Within PBE, double perovskite Ba2CaTeO6 (at 12 GPa) (remark: without LO-TO splitting) is found to have a maximum zone-center phonon frequency (no LO-TO splitting) of 786 1/cm. When Ba2CaTeO6 (Fm-3m) at ambient pressure is measured, the highest zone-centre phonon is 748 cm⁻¹ (powder, Raman).

Within LDA, wurtzite CuI in P6_3mc is found to have an E_f of -0.4 eV/atom. As measured, CuI (zincblende, F-43m) has a formation enthalpy of -68 kJ/mol.

Within HSEsol, a 2D sheet of GeSc2SeTe3 is found to have a calculated band-gap energy of 0.3 eV.

Within SevenNet-l3i5 (machine-learned potential), HfTiO4 in P-4m2 is found to have a lowest zone-centre optic mode frequency (negative when imaginary) of -113.6 1/cm.